Fe₃CrNa₄O₈ [P1̄, #2] | r2SCAN | net magnetic moment μ: 0.12 μB per atom
ZrHf₃O₈ [Pmm2, #25] | GLLB-SC | calculated energy band gap: 7.59 eV
Mo₂W₂S₃Se₅ [P3m1, #156], biaxially strained by +1.5% in the (0001) plane | GFN1-xTB (tight binding) | harmonic average of the effective mass of holes over crystal directions: 0.788 m₀ | strain energy: 4.761 meV atom⁻¹ | average in-plane normal stress (+ tensile, − compressive): 2.686 GPa
CsSbF₆ [R3̄, #148] | PBE | a: 8.189 angstrom | length of lattice vector c: 8.414 angstrom | crystallographic density D_x: 3.759 g/cm³ | avg. NN distance r_NN: 2.090 angstrom; vs measured: a = 7.904, c = 8.261 Å (single crystal, single-crystal X-ray diffraction)
Sn₃PbO₄, 2D sheet, uniaxial strain ε_xx = -1.2%, x ∥ shortest lattice vector | PET-OMat-S+D3(BJ) (machine-learned potential) (remark: doubtful: it relaxed to a cell whose proportions differ from the given one's by over 8%) | strain energy: 0.084 meV atom⁻¹ | σ_2D (uniaxial, tensile positive): -0.066 N/m
SnVS₂Se₂ [P3m1, #156], biaxially strained by -1.6% in the (0001) plane | r2SCAN+D3(BJ) | a: 3.518 angstrom | length of lattice vector c: 12.05 angstrom | crystallographic density D_x: 5.037 g/cm³ | avg. NN distance r_NN: 2.504 angstrom | shortest V–neighbor distance in the first coordination shell: 2.385 angstrom | maximum first-shell bond length around vanadium: 2.555 angstrom
Al₂Mg [Cmcm, #63] | PET-OMat-S (machine-learned potential) | E_f: 0.02 eV/atom
CuHgSTe [P3m1, #156] | MACE-MPA-0 (machine-learned potential) | lowest optical phonon frequency at Γ (imaginary shown as negative): 37.82 cm⁻¹